First-principles data

We ran PBE0 on potassium tetrafluoroiodate(III) [I4/mcm, no. 140] and found that its calculated smallest valence-to-conduction band separation at the same k-point is 5.36 eV, its ρ_calc is 3.36 g/cm³ and its energy relative to the most stable decomposition products is -23 meV per atom. We ran r²SCAN+rVV10 on LiNb(AsO4)2 [C2/m] and found that its calculated smallest valence-to-conduction band separation at the same k-point is 1.95 eV. When BaEr2CoO5 [Immm, no. 71] is calculated with r²SCAN+U, the atomic volume is 13.5 A^3/atom. Experiment gives it a volume of 13.67 Å³/atom (diffraction). When NaY2CuS4 [R3m, no. 160] is calculated with DFT-r2SCAN, the E_form is -1.86 eV/atom. We ran DFT-r2SCAN on Mg3BN3 [P4/mmm] and found that its atomic volume is 10.7 A^3/atom. As measured, Mg3BN3 (P63/mmc) has a volume of 12.46 Å³/atom (diffraction). When Rb2Mn4S5 [C2/m] is calculated with DFT-PBE, the calculated VBM–CBM gap is 0.89 eV. When ST12 elemental silicon is calculated with DFT-r2SCAN, the ρ_calc is 2.54 g/cm³, the energy relative to the most stable decomposition products is 204 meV per atom and the cohesive energy per atom is 4.46 eV/atom. In experiments on Si (diamond, Fd-3m), the cohesive energy is 4.64 eV per atom (0 K). In experiments on Si (phase not stated), the density is 2.33 g/cm³ (p+ diffused layer). When Fe2VGa [Fm-3m, no. 225] (ISPIN = 1) is calculated with DFT-r2SCAN, the shear elastic modulus is 149 GPa and the E-modulus is 372 GPa. We ran RPBE on BaAg2(CN)4 [I4/mmm, no. 139] (compare: mixture) and found that its E_g (RPBE) is 2.40 eV. When K2PdCl4 [P4/mmm] is calculated with derived from G0W0 from HSE06, the E_g(G0W0) − E_g(HSE06) is 1.61 eV. We ran diffusion Monte Carlo on cohesion (with LDA's fixed nodes, against r²SCAN) on Y3ScO6 [R-3, no. 148] and found that its DMC correction to the cohesive energy is 0.01 eV/atom. When RbFeF4 [I-42m] is calculated with r²SCAN+U, the E_form is -2.69 eV/atom. We ran DFT-r2SCAN on KTlTi2S4 [R-3m, no. 166] and found that its E_form is -1.38 eV/atom. When RbSc2NTe2 [P4/mmm, no. 123] is calculated with r²SCAN+rVV10, the shear elastic modulus is 33.2 GPa and the E-modulus is 80 GPa. We ran PBEsol+DMFT at 600 K, paramagnetic on terbium chromate(V) [Cmc21, no. 36] (double counting: following, kelvin: 600) (remark: 4f levels left out; 4f moments left out) and found that its DMFT gap in the paramagnetic phase is 0.0 eV, its DMFT mass enhancement 1/Z is 3.0, its γ per formula unit (DMFT) is 42.9 mJ/(mol K²), its largest long-lived local moment along one axis in paramagnetic DMFT is 1.0 μB and its max. local √⟨m_z²⟩ (DMFT) is 1.84 μB. When YbLu2O4 [Cmcm, no. 63] is calculated with DFT-r2SCAN, the ρ_calc is 10.52 g/cm³, the energy relative to the most stable decomposition products is 51 meV per atom and the cohesive energy per atom is 6.76 eV/atom. We ran HSEsol on CuPS3 [C2221, no. 20] and found that its atomic volume is 19.4 A^3/atom. When Ba2ZrSe4 [I4/mmm, no. 139] is calculated with r²SCAN+rVV10, the atomic volume is 31.2 A^3/atom. We ran DFT-r2SCAN on CsCl-type LuPd [Pm-3m, no. 221] and found that its E_form is -0.94 eV/atom. We ran PET-MAD, harmonic (on a structure that the potential relaxed and DFT didn't) on Cs2MgSnS4 [C2, no. 5] and found that its lowest zone-center optical phonon frequency (MLIP, imaginary shown as negative) is 29 cm^-1, its highest Γ-point phonon frequency without LO-TO splitting (machine-learning potential) is 395 cm^-1, its lowest vibrational wavenumber among modes that double the unit cell (machine-learned force field, negative when imaginary) is 23 cm^-1, its wavenumber of the largest imaginary mode from a machine-learned force field (written as negative, 0 if absent) is 0 cm^-1, its maximum phonon frequency (machine-learning potential) is 398 cm^-1 and its ⟨ω_ph⟩ (ML potential) is 166 cm^-1. When pyrargyrite silver orthothioantimonite [R3c, no. 161] is calculated with r²SCAN+rVV10, the net spin moment is 0.00 μ_B/atom. When MnSb2O4 [P42/mbc] is calculated with DFT-r2SCAN, the E_form is -1.58 eV/atom. When baria [Cmcm, no. 63] is calculated with DFT-r2SCAN, the net spin moment is 0.00 μ_B/atom. When KFePdF6 [Pmma, no. 51] is calculated with r²SCAN+U, the max. atomic moment is 4.03 μB, the saturation magnetisation μ_0M_s is 0.00 T and the min(E_non-FM) − E_FM is -177 meV per magnetic atom. We ran DFT-PBE on Cs2Tl7I9 [Fmm2, no. 42] and found that its calculated VBM–CBM gap is 2.74 eV. We ran r²SCAN+D4 on SiS2OF6 [P1, no. 1] and found that its energy separation to the next band at the valence band maximum is 0.85 eV and its smallest energy separation to the next band among states near the valence band maximum is 0.71 eV. We ran G0W0 from r²SCAN on Ba2LuNbO6 [Fm-3m, no. 225] and found that its minimum over k of E_c(k) − E_v(k) in r2SCAN-based G0W0 is 4.87 eV and its E_g,dir − E_g (G0W0 on r2SCAN) is 0.00 eV. We ran DFT-PBE on Cu2CrO4 [I41/amd, no. 141] and found that its ρ_calc is 4.16 g/cm³, its energy relative to the most stable decomposition products is 22 meV per atom and its cohesive energy per atom is 4.56 eV/atom. We ran DFT-r2SCAN on Sc2Ni3GaSi4 [Ibam] and found that its net spin moment is 0.00 μ_B/atom. We ran DFT-r2SCAN on KZnNiF7 [Imma, no. 74] and found that its first-step weight loss due to F2 release is 3.2 %. When Cs4HgBi2 [P-3m1, no. 164] is calculated with r²SCAN+rVV10, the net spin moment is 0.00 μ_B/atom. We ran DFT-PBE on Tl3AlF6 [P-3m1] and found that its net spin moment is 0.00 μ_B/atom.